CoMn (P3m1), biaxially strained by -2.4% in the (10-10) plane / r2SCAN-L / electronic density of states near the Fermi level (within about 0.2 eV): 1.185 states/eV per atom / avg. Fermi velocity vF: 2.634 10⁵ m/s / spin polarization near the Fermi level: -4.38 % / largest single-site spin moment (m_max): 1.365 μ_B
MgMoN₂ (P6₃mc) / DFT (LDA) / volume per atom: 10.5 A^3/atom [expt.: MgMoN2 (P63/mmc): volume = 9.68 Å³/atom (298 K, diffraction)]
Ba2TiRuO6 (P4/mmm), P4/mmm order with 67% unlike pairs / DFT (r2SCAN) (remark: doubtful) / ΔE relative to the Fm-3m configuration: 25.91 meV/atom
Ba₃CaSn₂O₉ (P-3m1), biaxially strained by -2% in the (10-10) plane / MACE-MPA-0 (machine-learned potential) / volume per atom: 15.4 A^3/atom
TiSn₃S₈ (P3m1), +1% uniaxial strain parallel to [1-100] / HSE06+D3(BJ) / theoretical band gap Eg: 1.39 eV
ordered CaI₁.₅Br₀.₅ (P-3m1) / DFT (r2SCAN) / volume per atom: 36.0 A^3/atom
TaMoW₆ (Cmmm) / DFT-PBEsol / ΔEf: -0.06 eV/atom
Ga2ClBr5 (Pm) / rev-vdW-DF2 / volume per atom: 32.5 A^3/atom
Cd4In2AsPN8 (Pm) / M11 / theoretical band gap Eg: 6.65 eV
CsCrTe₂ (R3m) / AK13 / net magnetic moment μ: 0.75 μ_B/atom
K2Se5 (C2/m) / DFT (r2SCAN) / hole eff. mass (directional harmonic avg.): 0.467 m₀
Cu₂InAlSe₄ (Ama2) / WC (remark: doubtful: it includes the strain energy of another functional's geometry) / ΔEf: -0.43 eV/atom
Ru₂Ni₃Ag₃ (Pmm2) / DFT-PBEsol / ΔEf: 0.50 eV/atom
Ga₄AlN₂As₃ (R3m), biaxially strained by +1% in the (0001) plane / DFT-PBEsol / volume per atom: 17.9 A^3/atom
ordered Cd₀.₂₅Zn₀.₇₅O (R-3m) / DFT (r2SCAN) / length of lattice vector a: 3.094 angstrom / cell parameter along the c axis: 30.64 angstrom / crystal density: 7.305 g cm⁻³ / avg. NN distance rNN: 2.172 angstrom
HfTiNbSn (P4mm) / DFT-PBEsol / ΘD (elastic): 296.8 K